DFT results

Calculations on TaTe₂ (R-3m) (uniaxially strained by -1.5% along [11-20]) with PBE+D3(BJ) (remark: without LO-TO splitting) yield a top optical phonon of 222 cm-1.

With MACE-MPA-0 (machine-learned potential), we obtain for cubic perovskite GeTiO₃ (remark: without LO-TO splitting) a top optical phonon of 521 cm-1.

With PBE+D3(BJ), we obtain for 1T-HfSe₂ (P-3m1) (under +2.25% shear between [11-20] and [0001]) (remark: without LO-TO splitting) a top optical phonon of 219 cm-1.

Calculations on Ti₂HfSr₃O₉ (P4/mmm) with SevenNet-0 (machine-learned potential) (remark: without LO-TO splitting) yield a top optical phonon of 760 cm-1.

Calculations on rock salt LiH (biaxial ε_∥ = -2%, (001) plane) with PBEsol (remark: without LO-TO splitting) yield a top optical phonon of 700 cm-1. When unstrained LiH (Fm-3m) is measured, the highest zone-centre phonon is 592 cm⁻¹ (zone-centre TO phonon).

Calculations on BScN₂ (P-4m2) with PET-OMAD-S (machine-learned potential) (remark: without LO-TO splitting) yield a top optical phonon of 796 cm-1.

Calculations on CdPbSSe (Pmm2) with PET-OMat-S (machine-learned potential) (remark: without LO-TO splitting) yield a top optical phonon of 233 cm-1.

With SevenNet-0 (machine-learned potential), we obtain for Sr2GeTe3 (P-3m1) (remark: without LO-TO splitting) a top optical phonon of 158 cm-1.

With PBEsol, we obtain for HfZr3O8 (I-42m) (at 3 GPa) (remark: without LO-TO splitting) a top optical phonon of 697 cm-1.

With PET-OMat-S (machine-learned potential), we obtain for FePd (P-6m2) (remark: without LO-TO splitting) a top optical phonon of 238 cm-1.

With GFN1-xTB (tight binding), we obtain for a sheet of MoSe2 (-2% biaxial strain in its plane) (remark: without LO-TO splitting) a top optical phonon of 309 cm-1.

Calculations on ordered Hf₀.₅Zr₀.₅Se₂ (P-4m2) with PET-OMAD-S (machine-learned potential) (remark: without LO-TO splitting) yield a top optical phonon of 236 cm-1.